DFT results

## RbCdSb (P4/nmm)
r²SCAN+rVV10 results
V/N: 33.5 Å3/atom

## Al2HfSe4 (P3m1)
DFT (r2SCAN) results
V/N: 26.6 Å3/atom

## chalcopyrite copper aluminum diselenide
HSEsol results
V/N: 21.3 Å3/atom
experiment: volume = 21.54 Å³/atom (diffraction)

## cubic Os3Sn3Si4 (Im-3m)
DFT (PBE) results
V/N: 18.0 Å3/atom

## triclinic CuNi2TeO6 (P-1)
DFT (r2SCAN) results
V/N: 10.5 Å3/atom

## rhombohedral CsSbBr6 (R-3m)
r²SCAN+rVV10 results
V/N: 35.0 Å3/atom

## CsCl-type cesium fluoride (Pm-3m)
r²SCAN+rVV10 results
V/N: 23.3 Å3/atom
experiment: CsF (Fm-3m): volume = 27.11 Å³/atom (diffraction)

## cubic SmRu7 (Fm-3m)
DFT (PBE) results
V/N: 15.2 Å3/atom

## tetragonal Ca2As (I4/mmm)
DFT (PBE) results
V/N: 27.6 Å3/atom

## monoclinic CuAl2Cl7 (C2)
r²SCAN+rVV10 results
V/N: 24.2 Å3/atom

## trigonal Cs4Ni3In5 (P-3m1), no spin
DFT (r2SCAN) results
V/N: 47.1 Å3/atom

## cubic Cu3MnSe4 (P-43m)
r²SCAN+rVV10 results
V/N: 20.9 Å3/atom